First-principles data

We ran time-dependent r2SCAN on cubic LiPtAl2 (space group Fm-3m) and found that its energy of the dominant peak in the electron energy-loss spectrum from time-dependent DFT is 18.6 eV.
When defect chalcopyrite ZnGa2Se4 (space group I-4) is calculated with DD-r2SCANH with spin-orbit coupling, the calculated bandgap energy is 2.78 eV. In experiments on it, the band gap is 2.2 eV (defect chalcopyrite, 298 K, approximate).
When the (100) surface of tetragonal YMg2Pd5 (space group I4/mmm) is calculated with r2SCAN meta-GGA, the surface energy γ is 1.41 J m-2.
We ran r2SCAN meta-GGA on orthorhombic Hf2Ni2Si3 (space group Cmcm) and found that its E_f is -0.76 eV/atom.
We ran r2SCAN+U with the gap of HSE06, with independent particles on cubic NdCu3Fe4O12 (space group Im-3) (gap: HSE06, wavelength: 248, period: 100, width: 30, height: 100) and found that its 248 nm refractive index (RI) of the film is 2.75 and its extinction coefficient κ of the film at a wavelength of 248 nm is 1.61.
We ran HSE06 hybrid DFT on chalcopyrite AgGaSe2 and found that its calculated bandgap energy is 1.39 eV. Experiment gives AgGaSe2 (I-42d) a band gap of 1.7 eV (optical absorption edge).
When orthorhombic LaTiO2N (space group I2_12_12_1) is calculated with r2SCAN, of the electrons alone, at long wavelengths, the birefringence is 0.449 and the n is 2.777.
When tetragonal In2SiTe (space group I-42d) (temperature: 600, bands: hse06, carriers: electrons, doping: 19) is calculated with strained cells' levels (r2SCAN, without spin-orbit coupling), the electron deformation potential is 6.4 eV.
We ran r2SCAN meta-GGA on orthorhombic Ce2Ir3Al9 (space group Cmcm) and found that its modulus of rigidity (G) is 92 GPa and its tensile modulus is 223 GPa.
We ran Boltzmann equation in r2SCAN+U on V2F7 (space group C2/c) and found that its mean relative phonon linewidth at 300 K (BTE, r2SCAN+U) is 8.90 %.
When orthorhombic LaO(O2) (space group Cmcm) is calculated with r2SCAN, with PBEsol's ε∞, the highest zone-centre vibrational frequency including the LO shift is 1229 cm-1.
When tetragonal Ti2ZnIn (space group P4/mmm) is calculated with DFT (PBEsol), the modulus of rigidity (G) is 54 GPa and the tensile modulus is 141 GPa.
We ran HSE06 hybrid DFT on orthorhombic CaSnO3 (space group Pnma) and found that its calculated bandgap energy is 4.27 eV. Measurements on it find a band gap of 4.4 eV (powder, diffuse reflectance).
We ran r2SCAN+U, with HSE06's ε∞ on orthorhombic YMoO3 (space group Pnma) and found that its ε(0) is 18.8.
When Sr2SbH (space group P4/mmm) is calculated with r2SCAN+rVV10, the magnetic moment is 0.00 μB per atom.
We ran Kwant, on bands from HSE06 with spin-orbit coupling on SrSe3 (space group Aea2) and found that its peak forward tunneling current density is 1.78 log₁₀ of A/cm², its zero-bias specific tunnel resistance is -3.4 log₁₀ of Ω cm² and its reverse tunneling current at VR = 0.3 V is 4 log₁₀ of A/cm².
When monoclinic BaCaFeN2 (space group C2/m) is calculated with r2SCAN meta-GGA (remark: without scattering by spins), the r2SCAN phonon thermal conductivity in the a direction at 300 K from Boltzmann transport theory is 7.49 W m-1 K-1, the lattice contribution to the thermal conductivity along b at 300 K (Boltzmann transport, r2SCAN meta-GGA) is 6.32 W m-1 K-1, the κL,c(300 K) from DFT (r2SCAN) + phonon BTE is 5.67 W m-1 K-1, the mean κ_lat at 300 K with no phonon–isotope scattering (r2SCAN phonon BTE) is 6.24 W m-1 K-1 and the maximum directional lattice thermal conductivity at 300 K from the Boltzmann transport equation with r2SCAN is 7.52 W m-1 K-1.
When the (011) surface of orthorhombic Sr2Cu2In (space group Immm) is calculated with r2SCAN meta-GGA, the surface energy γ is 0.64 J m-2.
We ran DFT-LDA on the (100) surface of cubic Ti6IrGa (space group Pm-3) and found that its workfunction is 3.96 eV.
We ran r2SCAN meta-GGA on hexagonal Hf4SbN3 (space group P6_3/mmc) and found that its spin polarization P of the electric current (P < 0 for minority spin) is 0.00 %, its ħω_p (minimum over directions) is 3.31 eV, its maximum plasma frequency over all directions is 4.39 eV, its ρ × λ is 16.4 10⁻¹⁶ Ω m², its minimum ρλ over the transport axes is 13.5 10⁻¹⁶ Ω m² and its resistivity scaling figure of merit ρ0 × λ (worst axis) is 28.6 10⁻¹⁶ Ω m².
We ran Boltzmann equation in r2SCAN on monoclinic Na3Zn2SbO6 (space group C2/m) and found that its Wigner coherence term as a fraction of the total lattice thermal conductivity at 300 K (r2SCAN, Boltzmann transport) is 8.31 %, its ratio of maximum to minimum directional lattice thermal conductivity at 300 K from the Boltzmann transport equation with the r2SCAN functional is 1.42, its lattice thermal conductivity along the least conductive direction at 300 K (r2SCAN) is 4.03 W m-1 K-1, its r2SCAN Boltzmann-equation mean phonon linewidth relative to frequency at 300 K is 3.25 % and its average lattice thermal conductivity at 300 K from the Boltzmann transport equation with r2SCAN is 5.09 W m-1 K-1.
We ran r2SCAN meta-GGA on the (010) surface of triclinic AgFeV2O7 (space group P-1) and found that its surface energy γ is 0.37 J m-2.
When tetragonal Ga4SnAs2Se (space group I-42m) is calculated with r2SCAN+rVV10, the maximum directional lattice thermal conductivity at 300 K from the Boltzmann transport equation with r2SCAN is 13.29 W m-1 K-1.
When tetragonal ordered Mg0.5Zn0.5S (space group P-4m2) is calculated with r2SCAN+rVV10, the E_f is -1.30 eV/atom.
When triclinic Cs2PbO2 (space group P-1) is calculated with r2SCANh, the calculated bandgap energy is 2.71 eV.
When cubic CaFe3Ti4O12 (space group Im-3) is calculated with HSE06, on the structure from r2SCAN+U, the high-frequency dielectric constant is 5.78.
We ran r2SCAN meta-GGA on tarapacaite (K2CrO4) and found that its volume is 16.5 Å^3/atom. As measured, it has a volume of 16.84 Å³/atom (diffraction).
When the (211) surface of cubic Ce2Zr2O7 (space group Fd-3m) is calculated with r2SCAN meta-GGA, the surface energy γ is 1.56 J m-2.
When rhombohedral BaHf(BO3)2 (space group R-3) is calculated with r2SCAN meta-GGA, the density is 5.53 g/cm3, the decomposition energy (negative if stable) is -34 meV per atom and the cohesive energy is 6.99 eV/atom.
When hexagonal OsB (space group P-6m2) is calculated with r2SCAN meta-GGA, the modulus of rigidity (G) is 233 GPa and the tensile modulus is 578 GPa.
When the (110) surface of BaAg8Al4 (space group I4/mmm) is calculated with r2SCAN meta-GGA, the surface energy γ is 0.83 J m-2.
We ran r2SCAN, from the optical spectrum on orthorhombic ScAg3 (space group Pmmn) and found that its plasma frequency of the conduction electrons is 4.56 eV.